Relaxed structures from a DFT study of interstitial Ni in GeSe (Pnma)

They can include metastable forms and reference structures, such as a clean host or a free molecule. Learned potentials proposed many of the starting structures, and made any amorphous part.

A periodic cell (24 Ge, 1 Ni and 24 Se atoms), relaxed in r2SCAN+rVV10:
49
Lattice="0 -3.7969 -9.0978 0 -11.3908 0 -10.9665 0 -4.5489" pbc="T T T"
Se -9.424 -12.336 -11.464
Se -9.413 -8.529 -11.522
Se -9.361 -4.745 -11.499
Ge -6.875 -4.701 -10.898
Ge -7.006 -12.307 -10.807
Ge -6.899 -8.478 -10.845
Ge -1.344 -12.341 -9.641
Ge -1.363 -8.532 -9.645
Ge -1.413 -4.707 -9.635
Se -7.209 -10.411 -9.204
Se -7.202 -6.598 -9.184
Se -7.214 -2.815 -9.197
Se -3.815 -12.365 -9.002
Se -3.818 -8.583 -9.016
Se -3.855 -4.774 -9.005
Ge -9.672 -10.41 -8.499
Ge -9.646 -6.657 -8.502
Ge -9.688 -2.833 -8.514
Ge -4.098 -10.456 -7.318
Ge -4.089 -6.733 -7.282
Ge -4.158 -2.884 -7.337
Se -9.269 -12.314 -6.861
Se -9.174 -8.538 -6.884
Se -9.224 -4.731 -6.865
Se -1.606 -10.503 -6.81
Se -1.582 -6.613 -6.801
Se -1.688 -2.865 -6.71
Ge -6.735 -12.316 -6.26
Ge -6.566 -8.496 -6.168
Ge -6.714 -4.709 -6.241
Ge -0.773 -8.564 -5.353
Ge -1.388 -12.341 -5.036
Ge -1.376 -4.76 -5.033
Se -7.169 -10.417 -4.568
Se -3.614 -8.527 -4.579
Se -7.135 -2.82 -4.582
Se -3.871 -12.345 -4.53
Se -7.159 -6.621 -4.532
Se -3.86 -4.798 -4.543
Ge -9.705 -10.432 -4.067
Ge -9.696 -6.703 -4.117
Ge -9.662 -2.804 -4.138
Ni -5.783 -8.656 -3.615
Ge -4.181 -6.762 -2.85
Ge -4.206 -2.891 -2.888
Ge -4.324 -10.455 -2.789
Se -1.754 -10.407 -2.22
Se -1.636 -6.649 -2.189
Se -1.736 -2.842 -2.215

A periodic cell (24 Ge, 1 Ni and 24 Se atoms, charge +1, atomic moments summing to 0.9 μB), relaxed in r2SCAN+rVV10 with forces of up to 0.15 eV/Å left:
49
Lattice="0 -3.7969 -9.0978 0 -11.3908 0 -10.9665 0 -4.5489" pbc="T T T"
Se -9.401 -8.506 -11.52
Se -9.326 -4.705 -11.495
Se -9.464 -12.317 -11.426
Ge -6.877 -8.477 -10.87
Ge -6.841 -4.665 -10.901
Ge -7.084 -12.276 -10.749
Ge -1.371 -12.393 -9.602
Ge -1.382 -8.569 -9.633
Ge -1.391 -4.749 -9.612
Se -7.21 -10.38 -9.173
Se -7.169 -6.585 -9.214
Se -7.209 -2.786 -9.176
Se -3.827 -12.398 -9.002
Se -3.834 -8.604 -9.036
Se -3.851 -4.803 -9.02
Ge -9.625 -6.595 -8.575
Ge -9.674 -10.424 -8.5
Ge -9.679 -2.806 -8.5
Ge -4.121 -10.484 -7.334
Ge -4.115 -6.74 -7.324
Ge -4.181 -2.919 -7.35
Se -9.273 -8.485 -6.918
Se -9.258 -4.72 -6.875
Se -9.242 -12.288 -6.83
Se -1.621 -10.53 -6.823
Se -1.591 -6.623 -6.835
Se -1.711 -2.899 -6.709
Ge -6.769 -8.439 -6.288
Ge -6.708 -12.288 -6.211
Ge -6.757 -4.681 -6.241
Ge -0.759 -8.57 -5.396
Ge -1.392 -12.365 -5.051
Ge -1.346 -4.793 -5.054
Se -7.145 -10.297 -4.578
Se -3.609 -8.623 -4.639
Se -7.186 -6.619 -4.564
Se -7.15 -2.81 -4.555
Se -3.87 -12.386 -4.504
Se -3.838 -4.826 -4.493
Ge -9.712 -6.671 -4.088
Ge -9.675 -2.762 -4.128
Ge -9.682 -10.409 -4.049
Ni -5.709 -8.588 -3.459
Ge -4.082 -6.816 -2.926
Ge -4.199 -10.463 -2.817
Ge -4.159 -2.912 -2.823
Se -1.703 -10.451 -2.213
Se -1.681 -6.704 -2.182
Se -1.69 -2.871 -2.196

A periodic cell (24 Ge, 1 Ni and 24 Se atoms, charge +1, net moment 1 μB), relaxed in HSE06 with forces of up to 0.15 eV/Å left:
49
Lattice="0 -3.7969 -9.0978 0 -11.3908 0 -10.9665 0 -4.5489" pbc="T T T"
Ge -9.642 -10.411 -13.088
Se -9.274 -12.314 -11.44
Se -9.303 -8.506 -11.427
Se -9.292 -4.711 -11.441
Ge -6.821 -12.298 -10.857
Ge -6.842 -8.458 -10.859
Ge -6.834 -4.691 -10.846
Se -7.075 -10.384 -9.158
Se -7.137 -6.589 -9.159
Se -7.129 -2.797 -9.173
Se -3.713 -4.814 -9.054
Se -3.711 -12.394 -9.021
Se -3.682 -8.608 -9.02
Ge -9.584 -6.63 -8.589
Ge -9.582 -2.808 -8.594
Ge -9.409 -10.418 -8.448
Ge -4.107 -6.707 -7.393
Ge -4.123 -2.929 -7.395
Ge -4.023 -10.503 -7.328
Se -9.205 -12.328 -6.855
Se -9.216 -8.498 -6.862
Se -9.286 -4.715 -6.926
Se -1.57 -10.495 -6.696
Se -1.642 -6.652 -6.668
Se -1.659 -2.927 -6.705
Ge -6.822 -4.686 -6.267
Ge -6.749 -12.306 -6.234
Ge -6.764 -8.446 -6.24
Ge -1.551 -12.53 -5.035
Ge -1.575 -8.347 -4.919
Ge -1.369 -4.762 -4.945
Se -7.142 -10.387 -4.59
Se -7.173 -6.566 -4.577
Se -7.158 -2.817 -4.575
Se -3.976 -12.424 -4.539
Se -3.998 -8.547 -4.523
Se -3.866 -4.789 -4.503
Ni -0.703 -10.442 -4.377
Ge -9.602 -10.406 -4.021
Ge -9.616 -2.824 -4.011
Ge -4.328 -10.508 -2.876
Ge -4.271 -6.658 -2.81
Ge -4.242 -2.927 -2.815
Se -1.805 -10.468 -2.266
Se -1.735 -6.683 -2.297
Se -1.719 -2.869 -2.295
Ge -1.278 -8.54 -0.613
Ge -1.248 -4.762 -0.645
Ge -1.267 -0.993 -0.641

A periodic cell (24 Ge, 1 Ni and 24 Se atoms), relaxed in HSE06:
49
Lattice="0 -3.7969 -9.0978 0 -11.3908 0 -10.9665 0 -4.5489" pbc="T T T"
Ge -9.697 -10.427 -13.075
Se -9.28 -12.345 -11.461
Se -9.285 -4.712 -11.468
Se -9.33 -8.496 -11.448
Ge -6.822 -12.284 -10.863
Ge -6.864 -8.492 -10.883
Ge -6.816 -4.701 -10.859
Ge -1.317 -8.548 -9.601
Se -7.163 -10.39 -9.183
Se -7.136 -6.607 -9.19
Se -7.118 -2.809 -9.189
Se -3.797 -4.772 -9.082
Se -3.74 -12.359 -9.016
Se -3.749 -8.628 -8.948
Ge -9.592 -6.62 -8.58
Ge -9.578 -2.818 -8.591
Ge -9.545 -10.448 -8.462
Ge -4.1 -6.682 -7.361
Ge -4.114 -2.895 -7.391
Ge -3.946 -10.528 -7.225
Se -9.191 -12.353 -6.861
Se -9.253 -8.504 -6.88
Se -9.261 -4.709 -6.913
Se -1.625 -6.664 -6.792
Se -1.641 -2.88 -6.782
Se -1.506 -10.501 -6.638
Ge -6.704 -12.313 -6.25
Ge -6.779 -8.445 -6.268
Ge -6.793 -4.704 -6.253
Ge -1.331 -4.766 -5.123
Ge -1.434 -12.62 -4.855
Ge -1.396 -8.286 -4.818
Se -7.088 -10.388 -4.611
Se -3.917 -8.511 -4.552
Se -7.197 -6.589 -4.579
Se -7.142 -2.821 -4.576
Se -3.947 -12.433 -4.506
Se -3.819 -4.776 -4.523
Ni -0.806 -10.468 -4.414
Ge -9.576 -10.423 -4.06
Ge -9.624 -2.82 -4.05
Ge -4.367 -10.462 -2.93
Ge -4.23 -6.654 -2.846
Ge -4.232 -2.935 -2.823
Se -1.853 -10.455 -2.309
Se -1.722 -6.635 -2.222
Se -1.729 -2.887 -2.19
Ge -1.314 -8.551 -0.615
Ge -1.353 -0.952 -0.596

A periodic cell (24 Ge, 1 Ni and 24 Se atoms, charge +2), relaxed in HSE06:
49
Lattice="0 -3.7969 -9.0978 0 -11.3908 0 -10.9665 0 -4.5489" pbc="T T T"
Se -9.424 -8.479 -11.548
Se -9.312 -4.655 -11.486
Se -9.432 -12.28 -11.449
Ge -6.903 -8.45 -10.891
Ge -6.844 -4.627 -10.89
Ge -7.107 -12.228 -10.736
Ge -1.391 -12.441 -9.571
Ge -1.425 -8.588 -9.622
Ge -1.406 -4.793 -9.582
Se -7.21 -10.349 -9.179
Se -7.168 -6.562 -9.232
Se -7.201 -2.73 -9.185
Se -3.826 -12.43 -9.003
Se -3.855 -8.622 -9.04
Se -3.863 -4.82 -9.027
Ge -9.609 -6.564 -8.594
Ge -9.665 -10.434 -8.477
Ge -9.673 -2.738 -8.463
Ge -4.182 -2.931 -7.353
Ge -4.108 -10.509 -7.345
Ge -4.137 -6.747 -7.344
Se -9.302 -8.459 -6.922
Se -1.599 -6.637 -6.866
Se -9.274 -4.679 -6.888
Se -9.161 -12.244 -6.782
Se -1.613 -10.56 -6.847
Se -1.724 -2.925 -6.703
Ge -6.835 -8.385 -6.318
Ge -6.79 -4.645 -6.234
Ge -6.625 -12.256 -6.122
Ge -0.712 -8.578 -5.478
Ge -1.387 -12.384 -5.059
Ge -1.339 -4.83 -5.073
Se -3.704 -8.724 -4.705
Se -7.243 -6.561 -4.601
Se -3.872 -12.448 -4.475
Se -7.109 -10.207 -4.526
Se -3.856 -4.891 -4.474
Se -7.159 -2.785 -4.518
Ge -9.736 -6.631 -4.121
Ge -9.683 -2.693 -4.137
Ge -9.638 -10.374 -4.043
Ni -5.606 -8.615 -3.352
Ge -4.009 -6.908 -3.067
Ge -4.123 -10.551 -2.811
Ge -4.162 -2.964 -2.768
Se -1.684 -10.504 -2.2
Se -1.762 -6.755 -2.164
Se -1.697 -2.902 -2.186

A periodic cell (24 Ge, 1 Ni and 24 Se atoms, charge +3, net moment 1 μB), relaxed in DD-RSH-CAM:
49
Lattice="0 -3.7969 -9.0978 0 -11.3908 0 -10.9665 0 -4.5489" pbc="T T T"
Se -9.397 -8.506 -11.563
Se -9.32 -4.716 -11.529
Se -9.531 -12.33 -11.424
Ge -6.907 -8.473 -10.864
Ge -6.867 -4.652 -10.867
Ge -7.23 -12.282 -10.604
Ge -1.353 -8.559 -9.553
Ge -1.375 -12.393 -9.496
Ge -1.394 -4.817 -9.502
Se -7.244 -6.579 -9.223
Se -3.858 -12.402 -9.054
Se -7.334 -10.348 -9.12
Se -3.836 -8.626 -9.075
Se -3.882 -4.827 -9.064
Se -7.302 -2.811 -9.1
Ge -9.699 -6.56 -8.566
Ge -9.802 -10.446 -8.465
Ge -9.775 -2.818 -8.382
Ge -4.144 -10.492 -7.37
Ge -4.178 -6.749 -7.378
Ge -4.236 -2.922 -7.421
Se -1.636 -10.516 -6.873
Se -9.388 -8.476 -6.917
Se -1.641 -6.614 -6.91
Se -9.24 -12.281 -6.773
Se -9.213 -4.748 -6.819
Se -1.764 -2.868 -6.778
Ge -6.916 -8.46 -6.462
Ge -6.688 -12.308 -6.237
Ge -6.688 -4.685 -6.22
Ge -0.766 -8.541 -5.467
Ge -1.235 -4.761 -5.173
Ge -1.269 -12.362 -5.13
Se -7.198 -10.292 -4.677
Se -3.484 -8.593 -4.591
Se -7.197 -6.68 -4.622
Se -3.754 -12.387 -4.474
Se -3.703 -4.805 -4.476
Se -7.109 -2.804 -4.546
Ge -9.645 -2.769 -4.179
Ge -9.713 -10.428 -4.062
Ge -9.743 -6.669 -4.092
Ni -5.74 -8.533 -3.423
Ge -3.941 -10.477 -2.886
Ge -3.888 -6.708 -2.883
Ge -4.108 -2.913 -2.793
Se -1.604 -10.499 -2.119
Se -1.568 -6.699 -2.119
Se -1.649 -2.888 -2.134

A periodic cell (24 Ge, 1 Ni and 24 Se atoms, charge +2), relaxed in DD-RSH-CAM:
49
Lattice="0 -3.7969 -9.0978 0 -11.3908 0 -10.9665 0 -4.5489" pbc="T T T"
Se -9.423 -8.485 -11.537
Se -9.325 -4.676 -11.48
Se -9.518 -12.285 -11.409
Ge -6.905 -8.451 -10.881
Ge -6.848 -4.627 -10.877
Ge -7.198 -12.254 -10.66
Ge -1.363 -12.413 -9.558
Ge -1.378 -8.589 -9.607
Ge -1.389 -4.825 -9.558
Se -7.194 -6.563 -9.216
Se -7.274 -10.338 -9.148
Se -3.841 -8.643 -9.074
Se -3.87 -4.819 -9.065
Se -7.24 -2.766 -9.12
Se -3.822 -12.424 -9.038
Ge -9.648 -6.559 -8.592
Ge -9.735 -10.427 -8.46
Ge -9.715 -2.782 -8.418
Ge -4.146 -6.749 -7.381
Ge -4.176 -2.93 -7.382
Ge -4.105 -10.51 -7.349
Se -1.602 -10.55 -6.866
Se -9.342 -8.454 -6.909
Se -1.605 -6.644 -6.895
Se -9.21 -12.256 -6.769
Se -9.269 -4.72 -6.838
Se -1.704 -2.911 -6.763
Ge -6.877 -8.401 -6.361
Ge -6.665 -12.267 -6.164
Ge -6.764 -4.659 -6.209
Ge -0.737 -8.57 -5.467
Ge -1.313 -12.394 -5.102
Ge -1.291 -4.808 -5.125
Se -3.66 -8.674 -4.679
Se -7.173 -10.244 -4.583
Se -7.23 -6.604 -4.576
Se -3.805 -12.449 -4.504
Se -3.785 -4.849 -4.503
Se -7.152 -2.785 -4.513
Ge -9.765 -6.634 -4.095
Ge -9.688 -2.709 -4.131
Ge -9.692 -10.387 -4.031
Ni -5.676 -8.553 -3.363
Ge -3.959 -6.792 -2.962
Ge -3.994 -10.529 -2.891
Ge -4.14 -2.959 -2.794
Se -1.612 -10.512 -2.184
Se -1.649 -6.732 -2.187
Se -1.674 -2.909 -2.183

A periodic cell (24 Ge, 1 Ni and 24 Se atoms, charge +2, net moment 2 μB), relaxed in DD-RSH-CAM with forces of up to 0.11 eV/Å left:
49
Lattice="0 -3.7969 -9.0978 0 -11.3908 0 -10.9665 0 -4.5489" pbc="T T T"
Ge -9.732 -14.207 -13.12
Se -9.401 -8.496 -11.529
Se -9.324 -4.703 -11.486
Se -9.525 -12.309 -11.383
Ge -6.855 -4.641 -10.853
Ge -6.893 -8.465 -10.849
Ge -7.215 -12.283 -10.585
Ge -1.345 -8.565 -9.583
Ge -1.378 -4.81 -9.557
Ge -1.366 -12.396 -9.55
Se -7.204 -6.57 -9.198
Se -3.842 -12.403 -9.055
Se -7.308 -10.344 -9.103
Se -3.825 -8.635 -9.091
Se -3.863 -4.818 -9.086
Se -7.282 -2.801 -9.067
Ge -9.673 -6.554 -8.572
Ge -9.782 -10.434 -8.478
Ge -9.762 -2.819 -8.39
Ge -4.105 -10.497 -7.364
Ge -4.132 -6.75 -7.389
Ge -4.185 -2.93 -7.413
Se -1.596 -10.544 -6.872
Se -9.404 -8.478 -6.913
Se -1.592 -6.623 -6.92
Se -9.27 -12.277 -6.779
Se -9.221 -4.745 -6.81
Se -1.717 -2.884 -6.773
Ge -6.939 -8.447 -6.45
Ge -6.718 -12.301 -6.221
Ge -6.703 -4.675 -6.199
Ge -0.797 -8.56 -5.449
Ge -1.278 -4.786 -5.15
Ge -1.308 -12.383 -5.106
Se -7.223 -10.286 -4.671
Se -3.525 -8.602 -4.636
Se -7.212 -6.68 -4.597
Se -3.797 -12.402 -4.507
Se -3.752 -4.827 -4.505
Se -7.121 -2.795 -4.527
Ge -9.753 -6.655 -4.062
Ge -9.662 -2.75 -4.137
Ni -5.757 -8.531 -3.436
Ge -3.963 -10.483 -2.917
Ge -3.897 -6.717 -2.886
Ge -4.119 -2.932 -2.812
Se -1.614 -10.493 -2.183
Se -1.56 -6.693 -2.167
Se -1.652 -2.893 -2.173

A periodic cell (24 Ge and 24 Se atoms), relaxed in DD-RSH-CAM:
48
Lattice="0 -3.7969 -9.0978 0 -11.3908 0 -10.9665 0 -4.5489" pbc="T T T"
Ge -9.651 -6.62 -13.099
Se -9.298 -12.305 -11.424
Se -9.314 -8.515 -11.419
Se -9.316 -4.71 -11.424
Ge -6.813 -12.274 -10.829
Ge -6.828 -8.472 -10.833
Ge -6.831 -4.679 -10.83
Ge -1.314 -12.378 -9.621
Ge -1.303 -8.574 -9.624
Ge -1.312 -4.775 -9.617
Se -7.15 -10.384 -9.147
Se -3.781 -8.604 -9.051
Se -7.159 -6.587 -9.149
Se -7.153 -2.787 -9.147
Se -3.792 -12.398 -9.045
Se -3.79 -4.811 -9.044
Ge -9.604 -10.412 -8.536
Ge -9.617 -6.619 -8.537
Ge -9.614 -2.813 -8.542
Ge -4.16 -10.507 -7.379
Ge -4.143 -6.718 -7.371
Ge -4.156 -2.92 -7.373
Se -9.236 -12.306 -6.862
Se -9.242 -8.509 -6.861
Se -9.263 -4.711 -6.866
Se -1.686 -10.481 -6.739
Se -1.668 -6.684 -6.739
Se -1.682 -2.886 -6.736
Ge -6.756 -12.281 -6.212
Ge -6.758 -8.476 -6.214
Ge -6.787 -4.679 -6.225
Ge -1.338 -12.376 -5.059
Ge -1.328 -8.581 -5.059
Ge -1.324 -4.78 -5.058
Se -3.818 -12.406 -4.488
Se -7.138 -10.388 -4.547
Se -3.811 -8.601 -4.489
Se -7.155 -6.586 -4.55
Se -3.798 -4.812 -4.482
Se -7.159 -2.795 -4.549
Ge -9.63 -10.41 -4.011
Ge -9.644 -6.618 -4.008
Ge -4.167 -10.513 -2.808
Ge -4.144 -6.716 -2.8
Ge -4.143 -2.927 -2.799
Se -1.674 -10.481 -2.205
Se -1.657 -6.686 -2.199
Se -1.656 -2.879 -2.201

A periodic cell (24 Ge, 1 Ni and 24 Se atoms, charge +1, net moment 1 μB), relaxed in HSE06:
49
Lattice="0 -3.7969 -9.0978 0 -11.3908 0 -10.9665 0 -4.5489" pbc="T T T"
Se -9.305 -12.308 -11.457
Se -9.331 -8.504 -11.441
Se -9.331 -4.701 -11.445
Ge -6.841 -12.296 -10.895
Ge -6.862 -8.434 -10.899
Ge -6.863 -4.679 -10.874
Se -7.047 -10.375 -9.202
Se -7.138 -6.576 -9.181
Se -7.132 -2.787 -9.194
Se -3.78 -12.406 -9.072
Se -3.755 -8.591 -9.073
Se -3.748 -4.805 -9.073
Ge -9.573 -6.627 -8.564
Ge -9.567 -2.793 -8.557
Ge -9.344 -10.409 -8.415
Ge -4.172 -10.501 -7.422
Ge -4.173 -6.709 -7.422
Ge -4.189 -2.921 -7.419
Se -9.254 -4.71 -6.902
Se -9.148 -12.32 -6.828
Se -1.704 -10.489 -6.77
Se -9.164 -8.487 -6.841
Se -1.687 -6.662 -6.716
Se -1.701 -2.91 -6.723
Ge -6.698 -12.306 -6.183
Ge -6.711 -8.45 -6.198
Ge -6.796 -4.677 -6.239
Ge -1.57 -12.465 -5.094
Ge -1.578 -8.481 -5.073
Ge -1.347 -4.774 -4.994
Se -7.114 -10.387 -4.551
Se -7.14 -6.559 -4.552
Se -3.963 -12.432 -4.494
Se -3.974 -8.563 -4.492
Se -3.821 -4.807 -4.472
Se -7.146 -2.817 -4.538
Ni -0.625 -10.472 -4.294
Ge -9.6 -10.402 -4.04
Ge -9.619 -6.612 -4.02
Ge -9.627 -2.816 -4.021
Ge -4.298 -10.514 -2.839
Ge -4.19 -6.675 -2.772
Ge -4.175 -2.952 -2.773
Se -1.669 -2.876 -2.259
Se -1.789 -10.464 -2.24
Se -1.68 -6.676 -2.244
Ge -1.314 -8.534 -0.562
Ge -1.282 -4.766 -0.581
Ge -1.287 -0.992 -0.606

A periodic cell (24 Ge, 1 Ni and 24 Se atoms), relaxed in HSE06 with forces of up to 0.11 eV/Å left:
49
Lattice="0 -3.7969 -9.0978 0 -11.3908 0 -10.9665 0 -4.5489" pbc="T T T"
Ge -9.659 -10.414 -13.09
Se -9.278 -12.329 -11.457
Se -9.285 -4.705 -11.467
Se -9.318 -8.497 -11.442
Ge -6.825 -12.276 -10.854
Ge -6.851 -8.475 -10.866
Ge -6.819 -4.686 -10.844
Ge -1.332 -8.551 -9.562
Se -7.172 -10.378 -9.171
Se -7.134 -6.592 -9.169
Se -7.148 -2.793 -9.179
Se -3.769 -4.787 -9.118
Se -3.757 -12.372 -9.024
Se -3.772 -8.645 -8.954
Ge -9.592 -6.603 -8.576
Ge -9.607 -2.818 -8.581
Ge -9.554 -10.417 -8.469
Ge -4.117 -6.677 -7.392
Ge -4.129 -2.924 -7.423
Ge -3.995 -10.54 -7.227
Se -9.226 -12.329 -6.865
Se -9.256 -8.488 -6.873
Se -9.265 -4.709 -6.899
Se -1.652 -6.686 -6.81
Se -1.656 -2.904 -6.81
Se -1.546 -10.554 -6.647
Ge -6.747 -12.298 -6.267
Ge -6.785 -8.448 -6.267
Ge -6.794 -4.683 -6.261
Ge -1.312 -4.781 -5.157
Ge -1.452 -12.595 -4.938
Ge -1.382 -8.268 -4.78
Se -7.116 -10.384 -4.616
Se -7.18 -6.579 -4.582
Se -7.155 -2.799 -4.585
Se -3.931 -12.459 -4.485
Se -3.894 -8.523 -4.526
Se -3.792 -4.796 -4.513
Ni -0.813 -10.433 -4.444
Ge -9.592 -10.411 -4.054
Ge -9.621 -2.82 -4.042
Ge -4.317 -10.48 -2.895
Ge -4.224 -6.661 -2.832
Ge -4.169 -2.959 -2.797
Se -1.812 -10.467 -2.316
Se -1.716 -6.642 -2.2
Se -1.672 -2.906 -2.189
Ge -1.322 -8.554 -0.598
Ge -1.308 -0.971 -0.6

A periodic cell (24 Ge, 1 Ni and 24 Se atoms, charge +1, net moment 1 μB), relaxed in DD-RSH-CAM with forces of up to 0.13 eV/Å left:
49
Lattice="0 -3.7969 -9.0978 0 -11.3908 0 -10.9665 0 -4.5489" pbc="T T T"
Ge -9.655 -6.62 -13.096
Se -9.296 -12.3 -11.438
Se -9.34 -8.512 -11.416
Se -9.338 -4.702 -11.426
Ge -6.811 -12.312 -10.897
Ge -6.842 -8.417 -10.916
Ge -6.85 -4.68 -10.878
Ge -1.336 -12.327 -9.626
Se -6.963 -10.367 -9.207
Se -7.138 -6.576 -9.18
Se -7.119 -2.795 -9.189
Se -3.812 -12.4 -9.072
Se -3.764 -8.59 -9.08
Se -3.814 -4.808 -9.102
Ge -9.585 -6.631 -8.56
Ge -9.577 -2.784 -8.565
Ge -9.239 -10.407 -8.398
Ge -4.196 -10.497 -7.415
Ge -4.22 -6.711 -7.442
Ge -4.249 -2.931 -7.435
Se -9.266 -4.701 -6.903
Se -9.115 -12.323 -6.819
Se -1.728 -10.484 -6.78
Se -9.122 -8.483 -6.829
Se -1.714 -6.646 -6.765
Se -1.742 -2.928 -6.778
Ge -6.664 -12.308 -6.15
Ge -6.666 -8.442 -6.167
Ge -6.801 -4.677 -6.224
Ge -1.568 -12.503 -5.129
Ge -1.56 -8.447 -5.101
Ge -1.348 -4.774 -5.037
Se -3.97 -12.435 -4.516
Se -7.108 -10.384 -4.521
Se -3.968 -8.561 -4.51
Se -7.138 -6.556 -4.526
Se -3.824 -4.807 -4.492
Se -7.158 -2.823 -4.516
Ni -0.515 -10.483 -4.297
Ge -9.614 -10.401 -4.022
Ge -9.633 -6.613 -4.007
Ge -4.303 -10.513 -2.853
Ge -4.195 -6.676 -2.787
Ge -4.189 -2.954 -2.789
Se -1.677 -2.874 -2.259
Se -1.797 -10.463 -2.197
Se -1.682 -6.681 -2.237
Ge -1.279 -4.763 -0.583
Ge -1.333 -0.996 -0.578

A periodic cell (24 Ge, 1 Ni and 24 Se atoms), relaxed in DD-RSH-CAM with forces of up to 0.11 eV/Å left:
49
Lattice="0 -3.7969 -9.0978 0 -11.3908 0 -10.9665 0 -4.5489" pbc="T T T"
Ge -9.699 -10.422 -13.078
Se -9.274 -12.336 -11.452
Se -9.281 -4.709 -11.46
Se -9.323 -8.502 -11.432
Ge -6.807 -12.279 -10.855
Ge -6.845 -8.479 -10.872
Ge -6.805 -4.693 -10.847
Ge -1.31 -8.55 -9.593
Se -7.154 -10.381 -9.168
Se -7.144 -6.599 -9.173
Se -7.125 -2.799 -9.175
Se -3.807 -4.784 -9.1
Se -3.737 -12.359 -9.012
Se -3.751 -8.638 -8.957
Ge -9.609 -6.617 -8.574
Ge -9.594 -2.82 -8.586
Ge -9.548 -10.437 -8.476
Ge -4.123 -6.685 -7.38
Ge -4.136 -2.91 -7.409
Ge -3.976 -10.527 -7.227
Se -9.194 -12.337 -6.865
Se -9.25 -8.508 -6.873
Se -9.261 -4.709 -6.904
Se -1.644 -6.662 -6.825
Se -1.656 -2.892 -6.804
Se -1.521 -10.503 -6.651
Ge -6.767 -8.441 -6.259
Ge -6.785 -4.694 -6.251
Ge -6.702 -12.302 -6.244
Ge -1.318 -4.777 -5.141
Ge -1.421 -12.643 -4.876
Ge -1.375 -8.27 -4.839
Se -7.108 -10.38 -4.601
Se -3.883 -8.516 -4.553
Se -7.197 -6.581 -4.572
Se -7.146 -2.812 -4.568
Se -3.923 -12.443 -4.517
Se -3.805 -4.787 -4.532
Ni -0.852 -10.466 -4.442
Ge -9.598 -10.419 -4.051
Ge -9.633 -2.822 -4.041
Ge -4.348 -10.471 -2.929
Ge -4.231 -6.659 -2.839
Ge -4.232 -2.941 -2.824
Se -1.834 -10.459 -2.29
Se -1.718 -6.637 -2.223
Se -1.719 -2.892 -2.194
Ge -1.304 -8.546 -0.601
Ge -1.345 -0.969 -0.578

A periodic cell (24 Ge, 1 Ni and 24 Se atoms), relaxed in DD-RSH-CAM with forces of up to 0.18 eV/Å left:
49
Lattice="0 -3.7969 -9.0978 0 -11.3908 0 -10.9665 0 -4.5489" pbc="T T T"
Ge -9.653 -10.412 -13.101
Se -9.299 -12.318 -11.438
Se -9.314 -8.509 -11.43
Se -9.302 -4.719 -11.44
Ge -6.816 -12.298 -10.87
Ge -6.825 -8.454 -10.889
Ge -6.81 -4.676 -10.877
Ge -1.351 -4.813 -9.651
Ge -1.356 -8.53 -9.564
Ge -1.395 -12.379 -9.436
Se -7.062 -10.379 -9.18
Se -7.113 -6.584 -9.176
Se -3.853 -4.821 -9.157
Se -7.149 -2.803 -9.179
Se -3.885 -12.44 -9.052
Se -3.836 -8.624 -9.067
Ge -9.554 -6.622 -8.551
Ge -9.615 -2.807 -8.574
Ge -9.413 -10.419 -8.466
Ge -4.187 -6.706 -7.445
Ge -4.219 -2.983 -7.429
Ge -4.091 -10.527 -7.347
Se -9.175 -12.319 -6.86
Se -1.615 -10.611 -6.883
Se -9.176 -8.506 -6.853
Se -1.693 -6.684 -6.926
Se -9.257 -4.714 -6.891
Se -1.729 -2.996 -6.844
Ge -6.691 -12.296 -6.202
Ge -6.713 -8.453 -6.191
Ge -6.778 -4.691 -6.231
Ge -1.444 -12.512 -5.252
Ge -1.353 -4.934 -5.102
Ge -1.414 -7.872 -4.674
Se -3.876 -12.436 -4.572
Se -7.12 -10.392 -4.551
Ni -0.73 -10.226 -4.497
Se -3.867 -8.494 -4.478
Se -7.151 -6.576 -4.524
Se -3.817 -4.863 -4.481
Se -7.14 -2.811 -4.549
Ge -9.62 -10.422 -4.031
Ge -9.641 -2.824 -4.02
Ge -4.182 -10.499 -2.889
Ge -4.152 -2.93 -2.854
Ge -4.251 -6.684 -2.738
Se -1.727 -10.46 -2.22
Se -1.677 -2.914 -2.223
Se -1.735 -6.719 -2.051

A periodic cell (24 Ge, 1 Ni and 24 Se atoms, charge +2, net moment 2 μB), relaxed in DD-RSH-CAM:
49
Lattice="0 -3.7969 -9.0978 0 -11.3908 0 -10.9665 0 -4.5489" pbc="T T T"
Ge -9.768 -14.238 -13.094
Ge -9.781 -6.605 -13.067
Se -9.239 -12.202 -11.527
Se -9.245 -8.598 -11.484
Se -9.372 -4.713 -11.394
Ge -6.727 -12.319 -10.874
Ge -6.692 -8.414 -10.874
Ge -6.842 -4.666 -10.903
Ni -10.654 -10.433 -10.277
Ge -1.389 -12.364 -9.598
Ge -1.333 -8.608 -9.64
Se -3.895 -12.447 -9.168
Se -6.926 -10.387 -9.166
Se -3.856 -8.551 -9.169
Se -7.11 -6.572 -9.187
Se -7.167 -2.788 -9.203
Se -3.784 -4.805 -9.078
Ge -9.581 -6.617 -8.647
Ge -9.633 -2.811 -8.609
Ge -9.229 -10.406 -8.311
Ge -4.566 -10.506 -7.647
Ge -4.199 -6.708 -7.442
Ge -4.191 -2.917 -7.423
Se -9.272 -4.712 -6.963
Se -1.915 -10.476 -6.871
Se -9.146 -8.47 -6.852
Se -9.198 -12.319 -6.822
Se -1.702 -2.88 -6.766
Se -1.721 -6.695 -6.748
Ge -6.779 -4.622 -6.31
Ge -6.665 -8.522 -6.191
Ge -6.739 -12.287 -6.08
Ge -1.516 -12.371 -5.157
Ge -1.544 -8.57 -5.123
Ge -1.34 -4.775 -5.056
Se -7.028 -6.559 -4.649
Se -3.871 -12.404 -4.455
Se -7.235 -10.376 -4.482
Se -3.792 -4.789 -4.474
Se -7.251 -2.836 -4.522
Se -3.894 -8.615 -4.423
Ge -9.497 -6.593 -4.229
Ge -4.12 -6.67 -2.776
Ge -4.086 -2.942 -2.755
Ge -4.116 -10.529 -2.713
Se -1.629 -10.474 -2.206
Se -1.647 -6.714 -2.228
Se -1.6 -2.887 -2.217
Ge -1.298 -0.975 -0.544
